1. cubic SrTiO3 (Pm-3m): r2SCAN mean atomic volume 11.9 Å^3/atom; vs measured: volume 11.91 Å³/atom (diffraction)
2. Be$_4$AsPI$_2$ (I-42m, no. 121): r²SCAN+rVV10 mean atomic volume 20.0 Å^3/atom
3. KLaO (P4/nmm): r2SCAN mean atomic volume 41.0 Å^3/atom
4. Cs$_2$MgBeAs$_2$ (Ibam, no. 72): optB86b-vdW mean atomic volume 27.4 Å^3/atom
5. Na2Sr10Zn12O22(O2) (P1): r2SCAN mean atomic volume 13.7 Å^3/atom
6. CdGaON (P-3m1, no. 164): r2SCAN mean atomic volume 12.5 Å^3/atom
7. ReRu3Si4 (R3), no spin: r2SCAN mean atomic volume 13.2 Å^3/atom
8. Ca$_5$V$_3$O$_{13}$ (P6$_3$/m, no. 176): r²SCANh mean atomic volume 13.8 Å^3/atom
9. CuHgSi$_3$P$_5$ (C2, no. 5): HSE06 mean atomic volume 19.2 Å^3/atom
10. W$_3$Se$_5$S (Cmc2$_1$, no. 36): HSE06+D3 mean atomic volume 18.6 Å^3/atom
11. ZnV$_3$O$_8$ (C2/c, no. 15): r²SCAN+U mean atomic volume 12.3 Å^3/atom; vs measured: ZnV3O8 (Iba2): volume 12.44 Å³/atom (diffraction)
12. NaMg$_2$AlB$_4$ (P6$_3$/mmc, no. 194): r2SCAN mean atomic volume 12.6 Å^3/atom
13. tantalum dioxide fluoride (TaO$_2$F) (P4/mbm, no. 127): r2SCAN mean atomic volume 15.0 Å^3/atom
14. Cu4FeIn3Te8 (P-4): r2SCAN mean atomic volume 29.3 Å^3/atom
15. Al$_3$Ti$_8$N$_7$ (R-3m, no. 166): r2SCAN mean atomic volume 10.9 Å^3/atom
16. antimonselite (diantimony triselenide): r²SCAN+rVV10 mean atomic volume 27.8 Å^3/atom; vs measured: volume 26.92 Å³/atom (diffraction)
17. dihafnium nitride (Hf$_2$N) (Pnnm, no. 58): r2SCAN mean atomic volume 15.3 Å^3/atom
18. Cd$_{30}$SnSe$_{22}$S$_{10}$ (Cm, no. 8): r²SCAN+rVV10 mean atomic volume 27.3 Å^3/atom
19. NiThO (P4/mmm, no. 123): r2SCAN mean atomic volume 17.3 Å^3/atom
20. Ba$_5$In$_2$Ga$_2$Sn$_4$Br$_2$ (R-3m, no. 166): r²SCAN+rVV10 mean atomic volume 33.7 Å^3/atom
21. SrLa$_{12}$Sn$_2$MoO$_{24}$ (P-1, no. 2): r2SCAN mean atomic volume 17.3 Å^3/atom
22. CsAgSiTe$_3$ (Cmcm, no. 63): r²SCAN+rVV10 mean atomic volume 37.8 Å^3/atom
23. Nb$_2$CBi$_2$ (P-3m1, no. 164): r2SCAN mean atomic volume 21.2 Å^3/atom
24. RhIr$_2$ (Immm, no. 71): r2SCAN mean atomic volume 14.0 Å^3/atom
25. K$_3$SeF (Pnma, no. 62): HSE06 mean atomic volume 27.5 Å^3/atom
26. BaMg2Bi2 (P-3m1): r²SCANh mean atomic volume 34.2 Å^3/atom; vs measured: volume 33.63 Å³/atom (diffraction)
27. Ti$_4$In$_2$C$_3$ (P-3m1, no. 164): r2SCAN mean atomic volume 13.8 Å^3/atom
28. Ta$_3$Pt$_3$WSe$_6$S$_8$ (P312, no. 149): r2SCAN mean atomic volume 22.3 Å^3/atom
29. perovskite cupric selenite (Pnma, no. 62): r²SCAN+U mean atomic volume 11.7 Å^3/atom; vs measured: CuSeO3 (P-1): volume 13.20 Å³/atom (diffraction)
30. Sr$_4$Bi$_2$O (P2$_1$/c, no. 14): r2SCAN mean atomic volume 33.8 Å^3/atom
31. Hf$_3$GeN$_2$ (P6$_3$/mmc, no. 194): r2SCAN mean atomic volume 13.9 Å^3/atom
32. Sc$_2$Si$_2$Te$_3$S$_3$ (P1, no. 1): r²SCAN+rVV10 mean atomic volume 26.4 Å^3/atom